First-principles data

| formula | symmetry | system | theory | volume per atom [Å³ per atom] | expt. |
|---|---|---|---|---|---|
| tetragonal Cs1 F4 Tl1 Zn1 | No. 107 | - | WC | 17.9 | - |
| trigonal Mg3 S4 Se2 Sn3 | No. 156 | - | DFT (PBEsol) | 21.4 | - |
| tetragonal Li1 Sb1 Sr1 | No. 129 | - | DFT (r2SCAN) | 27.9 | Li1 Sb1 Sr1 (Pnma): volume = 27.29 Å³/atom (diffraction) |
| trigonal C1 P1 Sb2 Zr4 | No. 164 | - | DFT (PBEsol) | 19.0 | - |
| trigonal La3 Lu1 O6 | No. 156 | under 5 GPa pressure | r2SCAN+SOC | 14.9 | - |
| monoclinic In2 Ir1 | No. 12 | - | DFT (r2SCAN) | 20.2 | - |
| La2In2Se5S | Cm | - | r2SCAN+D3(BJ) | 30.1 | - |
| rhombohedral Co1 K1 S2 | No. 160 | - | r2SCAN+rVV10 | 18.1 | - |